GGA-PBEsol predicts that ZrPd₂P₂ [P-3m1] has an enthalpy of formation of -0.90 eV per atom.

r²SCAN gives InGa₂Al₃Sb₆ [P3m1] (+1% biaxial strain in the (11-20) plane) a minimum optical phonon frequency ω_min at the Γ point (imaginary modes negative) of 29.36 1/cm.

PBEsol+U predicts that ZnCd₂Se₃ [P3m1] (-3% uniaxial strain along [0001], other dimensions held) has a strain energy of 7.250 meV per atom and a σ_uniaxial (tensile > 0) of -2.959 GPa.

BEEF-vdW predicts that Pt2CuIn [Fm-3m] (remark: doubtful: the cell is unstable against strain in DFT) has a stiffness matrix element C11 of 103.4 GPa, a stiffness matrix element C12 of 170.7 GPa and a stiffness matrix element C44 of 65.49 GPa.

HSE gives CaScSe2 [R-3m] (remark: doubtful: it includes the strain energy of another functional's geometry) an enthalpy of formation of -1.94 eV per atom.

HISS gives AlGa₃P₃Sb [P3m1] a calculated minimum direct energy gap of 0.754 eV.

HSE06+D3 gives N [P63/mmc] (remark: doubtful: two programs disagree under rev-vdW-DF2) a mean atomic volume of 21.6 Å³ per atom.

r²SCAN predicts that MgZn₅S₂Se₄ [Cm] (-1% uniaxial strain along [001]) has an a-axis lattice constant of 20.66 angstrom, a lattice parameter b of 3.982 angstrom, a unit cell dimension c of 6.450 angstrom, a D_calc of 4.577 g/cm³, a nearest-neighbor distance averaged over all atoms of 2.397 angstrom and a minimum first-shell coordination distance d_min of Se of 2.436 angstrom.

r²SCAN gives NiW3B4 [Cm] (+1.8% shear strain between [100] and [010]) a minimum optical phonon frequency ω_min at the Γ point (imaginary modes negative) of 93.07 1/cm.

GGA-PBEsol gives Sr₃SSe₂ [P-3m1] (at 0.5 GPa) a minimum optical phonon frequency ω_min at the Γ point (imaginary modes negative) of 81.81 1/cm, an average high-frequency dielectric constant of 5.250, a zero-frequency electronic refractive index (directional average) of 2.291 and a n_e − n_o of -0.004.

LDA gives AgAuSnO₂ [C2/c] a calculated band gap of 0.62 eV.

r²SCAN gives Y2VCu3 [R-3m] a magnetic moment of 0.63 μB per atom.

r²SCAN predicts that TaRhGe [F-43m] (remark: doubtful) has a harmonic average of the effective mass of holes over crystal directions of 0.580 m_0.

optB88-vdW gives Ta₂O₅ [Pmmn] a mean atomic volume of 14.1 Å³ per atom. In the lab, Ta2O5 (Pmmm) shows a volume of 12.73 Å³/atom (diffraction).

rSCAN gives β-MoGe2 [I4/mmm] (-2.4% uniaxial strain along [100]) a mean atomic volume of 14.9 Å³ per atom. Experimentally, unstrained MoGe2 (Pnma) has a volume of 15.65 Å³/atom (diffraction).

GGA-PBEsol predicts that Zr₄SiC₂S [P-6m2] has an electronic density of states near the Fermi level (within about 0.2 eV) of 0.335 states/eV per atom, a Voigt–Reuss–Hill shear modulus of 112.0 GPa, a VRH Young's modulus of 275.5 GPa, a stiffness matrix element C11 of 292.8 GPa, a stiffness matrix element C12 of 96.72 GPa and a stiffness matrix element C13 of 110.5 GPa.

HSE03+SOC gives Ta₂Ti₃Ni [R-3m] an electronic density of states near the Fermi level (within about 0.2 eV) of 0.568 states/eV per atom.

MS2 gives TiNbAl [P63/mmc] an electronic density of states near the Fermi level (within about 0.2 eV) of 0.435 states/eV per atom.

LDA gives Al₂BP₃ [Imm2] a calculated band gap of 0.69 eV.

r²SCAN predicts that BaMgN₁₂ [F222] has a mean bond length at the Mg site for 8-fold coordination of 2.418 angstrom.

GGA-PBEsol gives La₄Cd₃Ga [R-3m] an electronic density of states near the Fermi level (within about 0.2 eV) of 1.237 states/eV per atom, a Voigt–Reuss–Hill shear modulus of 18.48 GPa, a VRH Young's modulus of 49.51 GPa, a stiffness matrix element C11 of 87.34 GPa, a stiffness matrix element C12 of 38.98 GPa and a stiffness matrix element C13 of 28.58 GPa.

HSE predicts that Sr₄Zn [Pm-3m] (on the lattice of Sr4Ag) (remark: doubtful) has an electronic density of states near the Fermi level (within about 0.2 eV) of 1.400 states/eV per atom.

r²SCAN predicts that MoN2 [Fd-3m] has a minimum optical phonon frequency ω_min at the Γ point (imaginary modes negative) of 52.06 1/cm.

SevenNet-l3i5 (machine-learned potential) gives AuNO₃ [R-3c] (remark: without LO-TO splitting) a highest optical phonon frequency at Γ of 1225 1/cm.

r²SCAN gives CsPbSe₃ [P-1] an enthalpy of formation of -0.67 eV per atom.

GGA-PBEsol gives K2TeBr4I2 [C2/m] an enthalpy of formation of -1.10 eV per atom.

HSE predicts that Y2Mn2FeCoGe4 [C222] has a mean atomic volume of 17.8 Å³ per atom.

PET-OMat-S (machine-learned potential) gives Cs₄Na₂Li₂TeSe₃ [Fmm2] a mean atomic volume of 34.3 Å³ per atom.

rSCAN gives Ti₃B₄ [Immm] (remark: doubtful: it includes the strain energy of another functional's geometry) an enthalpy of formation of -1.00 eV per atom.

GGA-PBEsol gives NaLaSeS [C2/m] a harmonic average of the effective mass of holes over crystal directions of 0.783 m_0, a Voigt–Reuss–Hill shear modulus of 22.64 GPa, a VRH Young's modulus of 56.75 GPa, a highest Γ-point phonon frequency of the simulation cell of 228.6 1/cm, a ΔH_mix relative to NaLaSe₂ (R-3m) and NaLaS₂ (R-3m) of 5.012 meV per atom and a Poisson's ratio from the Hill-averaged bulk and shear moduli of 0.253.

MACE-MPA-0 (machine-learned potential) gives NbNi₄ [I4/m] a mean atomic volume of 12.2 Å³ per atom.

r²SCAN gives ZnPbSn2Te4 [P2/m] a mean atomic volume of 30.7 Å³ per atom.